DFT results

| Formula | Space group | Case | Functional | Calculated energy band gap [eV] | measured |
|---|---|---|---|---|---|
| Co4Ga3Ge | P4/mmm | (110) surface, 10.0 Å film | HSE12 | 0.00 | - |
| AlZn2Ca4(10-11) surface | R-3m, #166 | 8.7 Å thick layer | HSE06 | 0.00 | - |
| AlIn4P2Sb3(010) surface | Imm2, #44 | 8.8 Å thick layer | r2SCAN | 0.69 | - |
| La2BaO2 | I4/mmm, #139 | - | HSE06 | 0.00 | - |
| WMo3Se6S2 | Cm, #8 | - | evGW0@r2SCAN | 1.29 | - |
| SnAgCsCl6(11-20) surface | P312, #149 | 6.8 Å thick layer | HSEsol | 2.84 | - |
| Bi2SnLa | C2/m, #12 | - | PBEsol | 0.00 | - |
| PbZnPt3Sb | Amm2, #38 | - | optB88-vdW | 0.00 | - |
| monoclinic NaSbS2 | C2/c | (001) surface, 5.7 Å film | HSEsol | 1.75 | NaSbS2 (C2/c): optical gap 1.73 eV (at room temperature, by diffuse reflectance, on a powder) |
| V | Fd-3m | (111) surface, 9.9 Å film | v2-sregTM | 0.00 | bulk V (phase not stated): band gap 0 eV (metallic, no gap) |
| Pd4Gd2Si3Ge | Amm2, #38 | - | PBEsol | 0.00 | - |
| AuRh2Hf2 | P4/mbm, #127 | - | r2SCAN+SOC | 0.00 | - |
| CuRbFCl2(100) surface | I4/mcm, #140 | 14.6 Å thick layer | LDA | 0.00 | - |
| GaZn4Ba5(110) surface | P4/mmm, #123 | 5.6 Å thick layer | HSE06 | 0.00 | - |
| Rb3BAs2(110) surface | C2/c, #15 | 19.5 Å thick layer | HISS | 1.88 | - |
| ZrIn2Te3(010) surface | C2/m, #12 | 6.4 Å thick layer | LDA | 0.00 | - |